Calculated properties

SnCs2Br2I4 (space group Imm2, #44) was studied in GGA-PBE, where its cell length a equals 8.416 Å, its b lattice parameter equals 11.80 Å, its lattice parameter c equals 8.343 Å, its volumetric mass density equals 4.216 g/cc, its average nearest-neighbor distance ⟨d_NN⟩ equals 3.101 Å and its average distance between Cs and its 12 nearest neighbours equals 4.187 Å.
The (0001) surface of Fe2Ni (space group P-3m1) (9.7 Å film) was studied in MEAM (force field), where its surface energy γ equals 2.29 J/m^2.
A (110)-oriented film of TiTaSi4 (titanium tantalum silicide) (about 8 Å thick (on the ordered crystal's own axes), with Al for the outermost Si) was studied in GGA-PBEsol, where its work function Φ equals 4.34 eV.
A substitutional gold impurity at the lead site (Au(Pb)) in cotunnite (PbCl2) (1 in 8) was studied in LDA, where its total magnetic moment per cell equals 1 Bohr magnetons and its maximum local spin moment equals 0.375 Bohr magnetons.
Within GGA-PBEsol, ordered Zr0.5Ti0.5Sn (space group Pmn21, #31) is found to have an average volume per atom of 21.0 Å³ per atom.
Zn4TeSe3 (space group P-43m) was studied in PBE+U, where its average volume per atom equals 25.2 Å³ per atom.
Within HSE06@PBE, wurtzite CdTe(11-20) (space group P63mc, #186) (9.2 Å film) is found to have an electron affinity of 3.45 eV. Measurements on CdTe (zinc blende, F-43m) find an electron affinity of 4.28 eV (300 K).
A nanosheet of LiOH (space group P4/nmm, #129) (4 layers) was studied in LDA, where its electron affinity equals 1.16 eV.
Within GGA-PBEsol, CeZrNi4 (space group F-43m) is found to have an electronic density of states near the Fermi level (within about 0.4 eV) of 1.377 states/eV per atom.
Within GGA-PBEsol, a substitutional nitrogen impurity at the oxygen site (N(O)) (site 5 of 6) in ordered Hf0.25Zr0.75O2 (space group Pmm2, #25) (1 in 16) is found to have a total magnetic moment per cell of 1 Bohr magnetons.
Within GGA-PBE, ordered AlP0.25Sb0.75 (space group Cm, #8) is found to have a Γ-point frequency of the computational cell's topmost phonon branch of 389.4 cm⁻¹.
ordered Sb2Se1.5Te1.5 (space group P2/m, #10) was studied in PBE+D3(BJ), where its average distance between Te and its 3 nearest neighbours equals 3.030 Å.
Within GGA-PBE, a neutral vacant copper site (Va(Cu)) (4-fold site) in covellite CuS (space group P63/mmc, #194) (36-atom cell) is found to have an electronic density of states near the Fermi level (within about 0.4 eV) of 0.383 states/eV per atom.
Within GGA-PBE, the (110) surface plane of VN (vanadium nitride) (space group F-43m, #216) (13.8 Å film) is found to have an electronic density of states near the Fermi level (within about 0.2 eV) of 0.875 states/eV per atom.
Within LDA, Mg2CdCuZn4O8 (space group Pm) is found to have an enthalpy of formation of -1.81 eV/atom.
BiSnSbTe4 (space group R3m, #160) was studied in r²SCAN, where its electron band mass equals 0.16 mₑ.
Within GGA-PBEsol, a neutral vacant tin site (Va(Sn)) in zinc-blende Si0.5Sn0.5 (32-atom cell) (remark: doubtful: the moment doesn't fit the electron count, so bands are partly filled on this k-mesh) is found to have a total magnetic moment per cell of 0.538 Bohr magnetons and a maximum local spin moment of 0.019 Bohr magnetons.
Within r²SCAN, pyrite-type NiS2(001) (11.0 Å film) (remark: doubtful: it includes the strain energy of another functional's geometry) is found to have a surface energy γ of 0.16 J/m^2.
Within GGA-PBEsol, a neutral vacant aluminum site (Va(Al)) (site 3 of 3) in CuAl5 intermetallic (space group Cmmm, #65) (36-atom cell) is found to have an electronic density of states near the Fermi level (within about 0.4 eV) of 0.405 states/eV per atom.
Within GGA-PBEsol, C40 TaSi2(0001) (11.0 Å film) (remark: doubtful: it includes the strain energy of another functional's geometry) is found to have a surface energy γ of 2.65 J/m^2.
A nanosheet of VS2 (vanadium sulfide) (space group P-3m1, #164) (2 layers) was studied in LDA, where its electronic density of states near the Fermi level (within about 0.2 eV) equals 0.642 states/eV per atom.
Within GGA-PBEsol, ordered MnSi0.5Ge0.5 (space group P21, #4) is found to have a total magnetic moment per atom of 0.50 μB/atom. When MnSi0.5Ge0.5 (alloy, B20 cubic chiral, P213) is measured, the saturation moment per atom is 0.5 μB (high-field magnetization).
The (100) surface plane of HfSnO4 (hafnium tin oxide) (space group P-421m, #113) (7.3 Å film) was studied in GGA-PBEsol (remark: doubtful: it includes the strain energy of another functional's geometry), where its surface energy γ equals 1.38 J/m^2.
ordered Ga0.2Al0.8N (space group Imm2, #44) was studied in MACE-MPA-0 (machine-learned potential), where its polycrystalline shear modulus in the Voigt-Reuss-Hill approximation equals 113.0 GPa, its polycrystalline Young's modulus (Hill) equals 283.5 GPa, its VRH Poisson's ratio equals 0.254 and its hardness (Vickers, empirical estimate) equals 17.07 GPa.